First-principles data

r2SCANh predicts that monoclinic Sm2O3 (remark: 4f levels left out) has a computed band-gap energy of 5.10 eV. In the lab, Sm2O3 (B-form, C2/m) shows an optical gap of 5.04 eV (film, 298 K, UV absorption edge).
hybrid DFT (HSE06) predicts that NbRh3 (Pm-3m) has a ΔE_f of -0.71 eV atom⁻¹.
r2SCANh gives delafossite CoPdO2 (R-3m) a c33 of 644 GPa, a c44 of 63.7 GPa and a c66 of 114 GPa.
hybrid DFT (HSE06) predicts that monoclinic B2S3 (P21/c) has a computed smallest direct band-gap energy E_g,dir of 3.50 eV.
HSEsol predicts that PtSe2 (P-3m1) has a computed band-gap energy of 0.24 eV. Measurements on PtSe2 (1T, P-3m1) find a band gap of 0.62 eV (film, bilayer, scanning tunneling spectroscopy).
DFT (PBEsol) gives α-CaB4O7 a volume per atom of 9.9 Å³ per atom.
QSGW with the vertex predicts that Ta4Na2O11 (R-3c) (structure relaxed at the r²SCAN level) has a computed smallest direct band-gap energy E_g,dir of 6.42 eV. When it is measured, the smallest direct gap is 4.5 eV (powder, UV-vis diffuse reflectance).
optB88-vdW gives bismuthinite (Bi2S3) (Pnma) a volume per atom of 25.6 Å³ per atom. Experiment gives Bi2S3 (Pnma) a volume of 25.35 Å³/atom (diffraction).
rVV10 gives C15 Rh2Gd a volume per atom of 18.5 Å³ per atom.
optB86b-vdW predicts that rock-salt TmAs (Fm-3m) (remark: 4f levels left out) has a computed band-gap energy of 0.00 eV.
BEEF-vdW predicts that B31 NiSi has an a-axis lattice constant of 5.189 Å, a b-axis length of 3.364 Å and a cell parameter along the c axis of 5.638 Å. Experimentally, NiSi (Pnma) has a = 5.175, b = 3.332, c = 5.609 Å (diffraction, on the paper's own axes).
DFT (r2SCAN) predicts that WCa3O6 (P21/c) has an a-axis lattice constant of 5.524 Å, a b-axis length of 5.811 Å, a cell parameter along the c axis of 9.689 Å and a crystallographic angle β of 124.46 °. In experiments on it, a = 5.546, b = 5.809 Å (powder X-ray diffraction, on the paper's own axes).
DFT (PBE) predicts that Rb3Ti3O20P5 (Pca21) has a computed band-gap energy of 2.62 eV. Experimentally, it has a band gap of 3.54 eV (orthorhombic, UV-Vis diffuse reflectance).
PBE0 predicts that rock-salt LaN (Fm-3m) has a T_D of 420 K. As measured, it has a Debye temperature of 300 K (B1, calorimetric, computed per mole of metal atoms, not per mole of all atoms, low-temperature specific heat).
HSE06+D3 gives Si2ON2 (Cmc21) a c33 of 331 GPa, a c44 of 144 GPa and a c66 of 78.5 GPa.
G₀W₀@HSE06 gives tetragonal BiOBr (P4/nmm) (on the r2SCAN+rVV10 structure) a computed band-gap energy of 3.76 eV. In the lab, it shows a band gap of 2.75 eV (indirect).
RPBE gives hexagonal MnYO3 (P63cm) a volume per atom of 12.9 Å³ per atom. As measured, it has a volume of 12.41 Å³/atom (293 K, diffraction).
B3LYP gives hexagonal MnLuO3 (P63cm) a net magnetic moment μ of 0.27 μB per atom.
PBE+U gives CrF3 (R-3c) a ΔE_f of -3.07 eV atom⁻¹. In the lab, it shows a formation enthalpy of -1159 kJ/mol (hexagonal, 298 K).
rVV10 predicts that Ru2Gd (P63/mmc) has a spin moment of gadolinium of 7.00 Bohr magnetons and a spin moment of ruthenium of 0.20 Bohr magnetons.
r2SCAN+rVV10 with independent particles and HSE06's gap, where absorption reaches 1 per μm predicts that ScSI (Pmmn) (geometry optimized at the r²SCAN+rVV10 level) (remark: by direct transitions alone, 0.22 eV above the indirect gap) has a computed E_g^opt of 2.85 eV.
r2SCANh gives Ga5Dy3O12 (Ia-3d) a ΔE_f of -2.86 eV atom⁻¹.
optB86b-vdW predicts that NiAs-type PbPt has an a-axis lattice constant of 4.340 Å and a cell parameter along the c axis of 5.526 Å. In the lab, it shows a = 4.258, c = 5.467 Å (anti-NiAs type, 298 K).
optB86b-vdW predicts that RuO2 (Pa-3) has a spin moment of ruthenium of 0.00 Bohr magnetons.